First-principles data

PtPdGeSi [Cc] by PET-OMAD-S (machine-learned potential) → bulk modulus B 159 GPa
spinel magnesium thioaluminate by r2SCAN → volume per atom 18.9 A^3/atom; vs experiment: MgAl2S4 (Pnma): volume 19.10 Å³/atom (diffraction)
Ge3C2 [Imm2] by r²SCAN+rVV10 → near-Fermi-level density of states (DOS, window half-width ≈ 0.2 eV) 0.145 states/eV per atom
LiYS2O8 [Amm2] by PBE+D2 → calculated energy gap 5.08 eV